Compound  Symmetry  Case  Method  Remark  Result  expt.
beta′-molybdic oxide  P2_1/c, #14  (001)-plane biaxial strain: +2%  PBEsol  -  cell parameter a 7.402 Å; lattice parameter b 7.801 Å; lattice parameter c 10.74 Å; crystallographic density D_x 4.252 g/cm^3; average nearest-neighbor distance ⟨d_NN⟩ 1.763 Å; shortest Mo–neighbor distance in the first coordination shell 1.741 Å  MoO3 (P21/c): a = 7.425 Å (neutron powder diffraction, on the paper's own axes); unstrained MoO3 (Pnma): density 4.632 g/cm³
HfTi2  P6/mmm  -  PBEsol  -  cell volume per atom 18.3 Å3/atom  -
monoclinic CsHTe  P2_1/m, #11  -  r²SCAN  -  crystallographic density D_x 3.589 g/cm^3; average nearest-neighbor distance ⟨d_NN⟩ 2.263 Å; cell parameter a 5.207 Å; lattice parameter b 6.018 Å; lattice parameter c 7.957 Å; lattice angle β of the conventional cell 103.9 degrees  -
monoclinic lead(IV) oxide  C2/m, #12  at 6 GPa  HSE06  -  theoretical smallest direct gap 0.531 eV  -
orthorhombic La2AlSi2  Immm, #71  -  HSE06  doubtful: it includes the strain energy of another functional's geometry  ΔE_f -0.72 eV per atom  -
orthorhombic Sc2GaN3  Pmmm, #47  -  RS-DDH  -  theoretical smallest direct gap 1.456 eV  -
rhombohedral ordered Mg0.4Cd0.6Se0.2Te0.8  R3m, #160  (10-10)-plane biaxial strain: +1.6%  PBEsol  -  cell volume per atom 33.0 Å3/atom  -
MnP-type platinum monogermanide  -  -  HSE12s  -  theoretical VBM–CBM gap 0.00 eV  band gap 0 eV (a metal, no gap)
orthorhombic strontium orthostannate  Cmce, #64  -  MACE-MPA-0+D3(BJ) (machine-learned potential)  -  lowest Γ-point phonon frequency excluding acoustic modes (imaginary reported as negative) -34.60 cm^-1  -
hexagonal Ti4Al3  P6/mmm, #191  -  MACE-MPA-0 (machine-learned potential)  -  cell volume per atom 16.4 Å3/atom  -
Ti2Pd2InGa  P-6m2  -  r²SCAN  -  DOS within ~0.2 eV of E_F 0.666 states/eV per atom; intraband plasma frequency ω_p (isotropic average) 4.710 eV; Drude plasma frequency for light polarized in the basal plane 2.999 eV; ħω_p,c 6.970 eV; product of resistivity and electron mean free path, averaged over directions 10.64 10⁻¹⁶ Ω m²; (ρλ)_ab 23.29 10⁻¹⁶ Ω m²  -
hexagonal Al2InP3  P6_322, #182  (10-10)-plane biaxial strain: -2.4%  TM  -  theoretical VBM–CBM gap 0.00 eV  -
orthorhombic indium(I) iodide  Cmme, #67  -  LDA  -  theoretical VBM–CBM gap 0.00 eV  -
tetragonal Sc4BiSb3S4  I4mm, #107  -  r²SCAN  -  DOS within ~0.4 eV of E_F 0.418 states/eV per atom  -
rhombohedral BaSrLaTaO6  R3, #146  -  rSCAN  -  theoretical VBM–CBM gap 4.00 eV  -
tetragonal ordered MgSe0.5S0.5  P-4m2, #115  SL with (m, n) = (3, 3)  HSE06  -  theoretical VBM–CBM gap 3.86 eV  -
L12 AgCu3  Pm-3m  on the lattice of PdCu3  r²SCAN  without LO-TO splitting  highest phonon wavenumber at q = 0 (without LO–TO splitting) 249 cm^-1  -
monoclinic C2F6S  P2_1/m, #11  at 2 GPa  HSE06+D3(BJ)  -  theoretical VBM–CBM gap 6.84 eV  -
monoclinic ordered ZnS0.6Te0.4  C2, #5  +3% [010] uniaxial strain, lateral dimensions fixed  HSE06  -  theoretical VBM–CBM gap 2.30 eV  -
monoclinic Na2AcYTeS3  Pm, #6  -  PET-OMat-S (machine-learned potential)  -  shear modulus (VRH average) 20.04 GPa; isotropic Young's modulus in the Voigt–Reuss–Hill (VRH) scheme 50.50 GPa; highest zone-center phonon frequency of the computed cell 248.8 cm^-1; ΔE_mix vs. P2/m Na2AcYS4 and P2/m Na2AcYTe4 7.081 meV/atom; Poisson's ratio (Hill) 0.260; isotropic aggregate V_P 3.737 km/s  -
tetragonal TiPd2  I4/mmm, #139  ε_[001] = -1%, uniaxial  PET-MAD-S 1.6 (machine-learned potential)  -  elastic strain energy 0.717 meV/atom; tension-positive uniaxial stress -1.503 GPa  -
tetragonal CoPdP  P4/nmm, #129  -  PBEsol  -  ρλ product along [001] 34.50 10⁻¹⁶ Ω m²  -
monoclinic K3Bi3TeS2Se3  Cm, #8  -  PBEsol  -  aggregate shear-wave velocity V_S 1.917 km/s; Debye temperature derived from elastic moduli 204.8 K  -
trigonal actinium(III) oxide  P-3m1, #164  -  DD-r2SCANH  -  theoretical VBM–CBM gap 5.90 eV  -